First-principles data

M'-LuTaO4 (space group P2/c), +1.5% uniaxial strain along [010], other dimensions held / SevenNet-l3i5 (machine-learned potential) / E_strain 1.501 meV/atom / uniaxial stress (tension positive) 2.567 GPa
Ge8 Si5 Zr3 (space group Pmm2) / PW91 / formation energy 0.21 eV atom⁻¹
C5 Hf2 Si3 (space group P3m1), +3% equibiaxial strain in (11-20) / GGA-PBEsol (remark: doubtful) / mean clamped-ion dielectric constant 11.18 / static refractive index n(0) averaged over directions 3.343
rutile SnO2 (space group P42/mnm) / PBEsol+D3(BJ) / V/N 12.4 Å3/atom [measured: volume 11.92 Å³/atom (diffraction)]
Cd1 I2, 2D sheet / GGA-PBEsol / calculated lowest direct band-gap energy E_dir 2.656 eV
Al3 Pt1 (space group R-3m) / LAK (remark: doubtful: it includes the strain energy of another functional's geometry) / formation energy -0.41 eV atom⁻¹
Hf1 O4 W1 (space group Cmmm) / PET-OMAD-S (machine-learned potential) (remark: without LO-TO splitting) / highest-frequency Γ mode without LO–TO splitting 721 cm-1
Au1 Mg1 (space group Pm-3m), using the LiAu cell parameters / SCAN (remark: doubtful) / average Fermi velocity 14.56 10⁵ m/s
Mg1 O3 Zn2 (space group P3m1), P3m1 chemical order, 33% hetero-pairs / SevenNet-l3i5 (machine-learned potential) / relative energy vs. P63mc ordering -0.004 meV/atom
Co3 Fe3 Pt2 (space group P-4m2), +0.5% equibiaxial strain in (001) / GGA-PBEsol / net magnetic moment μ 1.75 μ_B/atom
AlBNAs (space group P-6m2), on the lattice of AlBNP / PBE+D3(BJ) / frequency of the lowest Γ-point optical mode (negative values denote imaginary frequencies) -202.8 cm-1
ThIn4C4 (space group I4/m) / r²SCAN / c13 52.63 GPa / c33 301.0 GPa / c44 32.03 GPa / Poisson's ratio (Voigt–Reuss–Hill average) 0.323 / speed of sound (longitudinal, polycrystalline) 4.821 km s⁻¹ / v_t (polycrystal) 2.465 km s⁻¹
As1 Ga1 P1 Tl1 (space group Pmm2), -0.75% equibiaxial strain in (001) / GGA-PBEsol / V/N 24.6 Å3/atom
ordered GeZr0.5Hf0.5O3 (space group Amm2) / MACE-MPA-0 (machine-learned potential) (remark: without LO-TO splitting) / highest-frequency Γ mode without LO–TO splitting 696 cm-1
PtPdGeSi (space group Pm) / GGA-PBEsol / V/N 15.4 Å3/atom
A15 Nb3Sn / SCAN / density of states N(E) averaged over approximately E_F ± 0.2 eV 1.374 states/eV per atom
Cu1 K1 Mn1 S2 (space group I-4m2) / PW91 / net magnetic moment μ 1.00 μ_B/atom
rhombohedral LaAlO3 (space group R-3c) / PBE+D3 / V/N 11.0 Å3/atom [measured: volume 11.05 Å³/atom (diffraction)]
Fe1 Pt1 (space group Pm-3m) / PET-OMat-S (machine-learned potential) (remark: not the ground state; without LO-TO splitting) / highest-frequency Γ mode without LO–TO splitting 175 cm-1
B2 C1 S1 (space group R3m), under 4.5 GPa / GGA-PBEsol / frequency of the lowest Γ-point optical mode (negative values denote imaginary frequencies) 280.3 cm-1 / mean clamped-ion dielectric constant 8.345
ordered Tl2CTe0.5Se0.25S0.25 (space group R3m), +1% equibiaxial strain in (11-20) / PBE+D4 / calculated band gap E_g 0.00 eV
nevskite (BiSe), -1.5% equibiaxial strain in (0001) / GFN1-xTB (tight binding) / E_strain 2.777 meV/atom / mean biaxial stress (tension positive) -1.101 GPa
AuIn (space group Pm-3m) / WC / density of states N(E) averaged over approximately E_F ± 0.2 eV 0.435 states/eV per atom / average Fermi velocity 10.64 10⁵ m/s
Br4 Cd3 Cl2 (space group P-1), -1.2% equibiaxial strain in (100) / PBE0@PBE / calculated lowest direct band-gap energy E_dir 5.052 eV
OI-HfO2 / SevenNet-l3i5 (machine-learned potential) / formation energy -3.55 eV atom⁻¹ [measured: HfO2 (phase not stated): formation enthalpy -1110 kJ/mol]
SnSi3C4 (space group P3m1), +0.75% biaxial strain in the (0001) plane / GGA-PBE / V/N 12.0 Å3/atom
GaS, sheet / GGA-PBE / electron affinity (EA) 3.86 eV
Mn2 Ti1 (space group P63/mmc), +2.4% equibiaxial strain in (0001) / GGA-PBEsol / net magnetic moment μ 0.24 μ_B/atom
ordered HfSn0.5Si0.25Ge0.25O4 (space group P-4m2), +1.6% uniaxial deformation along [110] / GGA-PBE / calculated lowest direct band-gap energy E_dir 3.479 eV
Hf1 Li2 O3 (space group Immm) / GGA-PBE (remark: doubtful: it includes the strain energy of another functional's geometry) / relative energy vs. C2/c ordering 10.97 meV/atom
Zr3Ge3N8 (space group R3) / GGA-PBE / V/N 13.8 Å3/atom
ordered Sn0.5Si0.5C (space group P3m1) / LDA / V/N 12.9 Å3/atom